Compound  Space group  System  Theory  Remark  Result  lab value
hexagonal HfB₂  -  -  r²SCAN+rVV10  -  a 3.132 Å; c 3.471 Å  a = 3.14, c = 3.47 Å (C32)
Hg₃Bi₂S₂Cl₈  C2/m  -  r²SCAN0  -  theoretical band gap E_g 4.98 eV  band gap = 3.26 eV (optical measurement)
EuPO₄  P2₁/c  -  RPBE  -  total magnetic moment per atom 1.00 μ_B/atom  -
Mo₄GaS₈  F4̄3m  -  BEEF-vdW  -  total magnetic moment per atom 0.08 μ_B/atom  -
antifluorite Na2Se  Fm-3m  on the r2SCAN+rVV10 structure  HSE06 with spin-orbit coupling  -  theoretical min. direct gap 2.92 eV  -
CdCl2-type MnCl₂  -  -  r²SCAN+D3  D3 may have made this false  mean atomic volume 22.5 Å³/atom  -
orthorhombic WBi₂O₆  Pca2₁  r2SCAN-optimized structure  DD-r²SCANH with spin-orbit coupling  -  theoretical min. direct gap 3.73 eV  -
FeGe2  I4/mcm  -  DFT-PBEsol  -  mean atomic volume 13.8 Å³/atom  -
corundum-type Ta₂Mg₄O₉  -  -  BLYP  without LO-TO splitting  highest optical phonon frequency at Γ 776 cm-1  highest zone-centre phonon = 823 cm⁻¹ (powder, 84 K, Raman scattering)
PbFeO₄B  Pnma  -  BLYP  -  C33 79.9 GPa; C44 49.5 GPa; C66 30.8 GPa  -
Nb3Se5Cl7  P21/m  -  optB86b-vdW  -  a 7.577 Å; length of lattice vector b 12.646 Å; c 8.082 Å; ∠(a, c) 106.95 °  -
ZrCl₄  P2/c  -  r²SCAN+D4  -  mean atomic volume 28.3 Å³/atom  volume = 27.82 Å³/atom (diffraction)
trippkeite (CuAs₂O₄)  -  -  DFT-PBEsol  in its own antiferromagnetic order  total magnetic moment per atom 0.00 μ_B/atom  net moment = 0.15 μB/atom (at 1.85 K, by SQUID magnetometry, on randomly oriented crystals)
L12 FeNi3  Pm-3m  -  optB88-vdW  -  C33 280 GPa; C44 123 GPa; C66 123 GPa  C44 = 124 GPa (298 K)
zinc blende GaSb  F4̄3m  -  PBE0  -  bulk modulus 55 GPa  bulk modulus = 56.43 GPa
monoclinic CuF₂  -  -  rVV10  -  a 3.370 Å; length of lattice vector b 4.600 Å; c 5.379 Å; ∠(a, c) 120.48 °  a = 3.294, b = 4.568, c = 5.358 Å (4.2 K, neutron powder diffraction, on the paper's own axes)